Computed values

PbSi5Ge6 in C222
functional: GFN1-xTB (tight binding)
remark: doubtful: the gap is so narrow that the bands may be inverted
electron effective mass: 0.24 m₀

BaPdPt2O6 in Cmmm
functional: DFT-r2SCAN
K0: 183 GPa

TaNb2MoC4 in Cm
functional: r2SCAN-L
calculated Eg: 0.0 eV

InAl2Sb3 in Imm2
functional: DFT (LDA)
remark: without LO-TO splitting
highest Γ-point phonon frequency: 316 cm⁻¹

Zn3AsCl2Br in Pm
functional: DFT-HSE06
calculated Eg: 2.2 eV

Cr2Hf2C3 in R3m, -1% biaxial strain in the (10-10) plane
functional: AM05
remark: doubtful: the average over energy may be far from the value at the Fermi level itself, and can even change the other way
electronic DOS in a window of about ±0.2 eV centered on the Fermi energy: 0.291 states/eV per atom

CuZnP2O7 in C2/c
functional: AK13
net magnetization: 0.1 μB/atom

Hf3NiO in Cmcm
functional: DFT-r2SCAN
density: 13.14 g/cm³
mean distance to the closest neighbouring atom: 2.341 Å
lattice constant a: 3.297 Å
b lattice parameter: 10.81 Å
unit-cell edge length c: 8.650 Å
mean bond length between the O site and its 6 nearest neighbours: 2.275 Å

In6AlAs2Sb5 in Cm
functional: DFT-r2SCAN
atomic volume: 32 Å³ per atom

C6H14N4O6 in P21/c
functional: DFT (LDA)
remark: doubtful
hole effective mass mh* harmonically averaged over directions: 5.862 m₀

TaI3Br in C2/m
functional: SevenNet-0+D3(BJ) (machine-learned potential)
wavenumber of the lowest-lying optical phonon at the Brillouin zone centre (negative if imaginary): 33.82 cm⁻¹

Sn2Si4GeC in Pm
functional: AM05
electronic DOS in a window of about ±0.2 eV centered on the Fermi energy: 0.114 states/eV per atom

Pt2AuSn4 in R-3m, +3% (0001) biaxial strain
functional: DFT-r2SCAN
atomic volume: 23 Å³ per atom

Co3PdNi4 in C2/m, -2% (100) biaxial strain
functional: DFT-PBEsol
electronic DOS in a window of about ±0.2 eV centered on the Fermi energy: 1.062 states/eV per atom
spin polarization near the Fermi level: -69.52 %
maximum local spin moment: 1.719 Bohr magnetons
E(ε) − E(0): 9.203 meV atom⁻¹
average in-plane stress (tensile positive): -6.980 GPa

Ir7Sn in Fm-3m, +1.6% [110] uniaxial strain
functional: MVS
electronic DOS in a window of about ±0.2 eV centered on the Fermi energy: 0.659 states/eV per atom

Cu2TiSe2Te in Imm2
functional: DFT-r2SCAN
electron effective mass: 1.53 m₀

C22H12S2 in P21, external pressure of 6 GPa
functional: SevenNet-0+D3(BJ) (machine-learned potential)
atomic volume: 8 Å³ per atom
measured: C22H12S2 (P21) at ambient pressure: volume 10.66 Å³/atom (293 K, diffraction)

MnGeN2 in P63/mmc
functional: DFT-r2SCAN
density: 6.030 g/cm³
mean distance to the closest neighbouring atom: 1.913 Å
lattice constant a: 2.911 Å
unit-cell edge length c: 11.67 Å
mean bond length between the Ge site and its 2 nearest neighbours: 1.895 Å
measured: MnGeN2 (MgGeN2 type, orthorhombic, Pna21): density 5.15 g/cm³ (hydrostatic displacement in CCl4)

brownmillerite Sr2In2O5, -1% [010] uniaxial strain
functional: SevenNet-0 (machine-learned potential)
E(ε) − E(0): 0.604 meV atom⁻¹
uniaxial normal stress (compression negative): -1.188 GPa

H2TeNF5 in P21
functional: HSE06+D3(BJ)
calculated Eg: 4.2 eV

Ta3W3Mo2 in Immm
functional: PET-OMat-S (machine-learned potential)
wavenumber of the lowest-lying optical phonon at the Brillouin zone centre (negative if imaginary): 84.37 cm⁻¹

UCuAs2 in P4/nmm, +1% biaxial strain in the (001) plane
functional: DFT-PBEsol
lattice constant a: 3.945 Å
unit-cell edge length c: 9.206 Å
density: 10.47 g/cm³
mean distance to the closest neighbouring atom: 2.682 Å
shortest As–X distance (X in the first shell): 2.508 Å
first-shell As bond distance (max.): 2.943 Å
measured: unstrained UCuAs2 (tetragonal, P4/nmm): density 10.04 g/cm³

TiRuPt2Si5 in P3m1
functional: r2SCAN-L
electronic DOS in a window of about ±0.2 eV centered on the Fermi energy: 0.361 states/eV per atom

rock salt strontium oxide in Fm-3m, +3% (110) biaxial strain
functional: optB86b-vdW
hole effective mass mh* harmonically averaged over directions: 0.904 m₀

YCuGeS3 in P21/m, at the lattice parameters of YCuSnS3
functional: DD-PBE0+SOC
calculated Eg: 1.8 eV

Al5As4Sb in Imm2, +2.4% biaxial strain in the (001) plane
functional: GFN1-xTB (tight binding)
atomic volume: 23 Å³ per atom

LuNbN2 in P63/mmc
functional: DFT-HSE06
calculated minimum direct energy gap: 0.767 eV

ordered BaSe0.4S0.4Te0.2 in Immm
functional: DFT-r2SCAN
formation enthalpy: -2.3 eV/atom

Ba5Mg in P-62m
functional: r2SCAN+SOC
atomic volume: 55 Å³ per atom

TiNbTe in P4/nmm, on the lattice of TiNbSe
functional: r2SCAN+D3(BJ)
mean distance to the closest neighbouring atom: 2.734 Å
mean bond length between the Te site and its 5 nearest neighbours: 2.744 Å

ordered Ga0.5Al0.5P0.25As0.75 in P3m1
functional: DFT-r2SCAN
atomic volume: 22 Å³ per atom

C28H14Cl2N4 in P-1, under biaxial strain of +2.25% in the (001) plane, other dimensions fixed
functional: r2SCAN+D3(BJ)
mean distance to the closest neighbouring atom: 1.201 Å
shortest N–X distance (X in the first shell): 1.170 Å
first-shell N bond distance (max.): 1.322 Å